Simulation summary

Ga5PSb4 (I-4) by PBEsol+D3 → volume per atom 26.5 Å³ per atom
Al3 Co1 Ta1 Ti1 (Amm2, #38), +2.25% (010) biaxial strain by LDA → volume per atom 14.5 Å³ per atom
ordered AlP0.5As0.5 (P-4m2, #115) by MACE-MPA-0 (machine-learned potential) → volume per atom 22.0 Å³ per atom
MoW3S8 (Imm2), +2.4% uniaxial strain along [001] by PBE+D3(BJ) → volume per atom 17.7 Å³ per atom
Ca2 Nb1 O6 Sn1 (I4/m, #87), under 2.5 GPa pressure by PBEsol → volume per atom 12.5 Å³ per atom
wurtzite ZnS (P63mc), -1% uniaxial strain along [11-20] by PBEsol → volume per atom 19.2 Å³ per atom; vs measured: unstrained ZnS (P63mc): volume = 19.81 Å³/atom (diffraction)
GaAlN2 (P3m1), +1.5% biaxial strain in the (0001) plane by PBE → volume per atom 11.5 Å³ per atom
F7 K1 Mn2 Na2 (I4/mmm, #139) by PBE+U → volume per atom 15.2 Å³ per atom